We ran DFT-r2SCAN on Sc2WO6 [P212121] and found that its static relative permittivity is 28.0. When NaSiBO4 [P63] is calculated with r2SCAN+rVV10, the static relative permittivity is 6.3. We ran r2SCAN+rVV10 on LaLuAg2Te4 [Cmm2] and found that its static relative permittivity is 17.1. When Li2(N3)Cl [C2/m] is calculated with DFT-r2SCAN, the static relative permittivity is 12.7. We ran DFT-r2SCAN on AcTaO4 [P21/c] and found that its static relative permittivity is 34.6. We ran DFT-r2SCAN on Na2Ti4O9 [C2/m] and found that its static relative permittivity is 42.4. We ran r2SCAN+rVV10 on NaAlSiO4 [P21/c] and found that its static relative permittivity is 6.0. Experimentally, NaAlSiO4 (nepheline, P63) has a static permittivity of 6.82 (natural mineral). When YSeCl [Pmmn] is calculated with r2SCAN+D4, the static relative permittivity is 10.5. We ran DFT-r2SCAN on KLiSiF6 [P312] and found that its static relative permittivity is 4.6. When Na2Pb2O3 [I213] is calculated with DFT-r2SCAN, the static relative permittivity is 23.8. When thortveitite (Sc2Si2O7) [C2/m] is calculated with r2SCAN+rVV10, the static relative permittivity is 9.7. We ran DFT-HSE06 on CsClF2 [R-3m] and found that its static relative permittivity is 8.6. We ran DFT-r2SCAN on post-perovskite NaZnF3 and found that its static relative permittivity is 7.6. We ran r2SCAN+rVV10 on CsSrI3 [Cmcm] and found that its static relative permittivity is 5.9. We ran DFT-r2SCAN on cerussite (PbCO3) [Pnma] and found that its static relative permittivity is 26.8. In the lab, it shows a static permittivity of 18.6 (powder, 288 K, dielectric measurement at 100 MHz). When MoTeO6 [Pc] is calculated with DFT-r2SCAN, the static relative permittivity is 17.6.